Calculated properties

Q: What does r²SCAN give for a 2D slab of VFeBr₆?
A: The max. atomic spin moment ms is 3.846 μB.

Q: What does GGA-PBE give for W₆Cr₇ (R-3m, no. 166) (+0.75% (0001) biaxial strain)?
A: The ε⊥ (normal to the (0001) plane) is -0.582 %.

Q: What does GGA-PBEsol give for MnCoPdNi (Pmmm) (-1% biaxial strain in the (001) plane)?
A: The total magnetic moment per atom is 1.33 μB/atom.

Experiment gives GeO2 (P3221) a volume of 13.53 Å³/atom (diffraction).
Task: estimate the PET-MAD-S 1.6 (machine-learned potential) result for alpha-quartz GeO2 (P3221).
Answer: V/N 13.7 Å^3/atom

Task: estimate the GGA-PBEsol result for Mo₆O (P-31m, no. 162) (keeping the Ti₆O lattice).
Answer: average DOS within approximately ±0.2 eV of the Fermi level 0.905 states/eV per atom

Task: estimate the GGA-PBEsol result for a 2D slab of BiSbI₆ (remark: without LO-TO splitting).
Answer: highest Γ-point phonon frequency 167 cm⁻¹

Task: estimate the GGA-PBEsol result for MnAuZn2 (P4/mmm).
Answer: V/N 14.1 Å^3/atom

Q: What does GGA-PBEsol give for CsKMgS2 (P-4m2)?
A: The D_calc is 2.902 g/cm3, the mean NN distance is 2.863 Å, the cell length a is 4.661 Å, the length of lattice vector c is 6.858 Å and the mean bond length between the S site and its 2 nearest neighbours is 2.641 Å.

Q: What does MACE-MPA-0 (machine-learned potential) give for TiNbCN (R3m, no. 160) (under +3.38% shear between [1-100] and [0001])?
A: The strain energy Es is 6.331 meV per atom and the shearing stress is 5.835 GPa.

Task: estimate the DFT-LDA result for Na₆SbBi (P-6m2, no. 187) (-0.5% axial strain in the [1-100] direction).
Answer: V/N 28.3 Å^3/atom

Measurements on HfC (Fm-3m) find a shear modulus of 179 GPa (rock salt), a Young's modulus of 420 GPa (rocksalt, 298 K), a C11 of 500 GPa, a C12 of 114 GPa (B1 NaCl, 298 K) and a C44 of 180 GPa.
Q: What does PW91 give for rock-salt HfC?
A: The average DOS within approximately ±0.2 eV of the Fermi level is 0.141 states/eV per atom, the isotropic shear modulus μ (Hill approximation) is 184.0 GPa, the E_VRH is 440.8 GPa, the elastic tensor component C11 is 515.3 GPa, the elastic tensor component C12 is 107.3 GPa and the elastic tensor component C44 is 171.7 GPa.

Q: What does MS2 give for HfZr2MoN4 (Pmm2)?
A: The average DOS within approximately ±0.2 eV of the Fermi level is 0.343 states/eV per atom.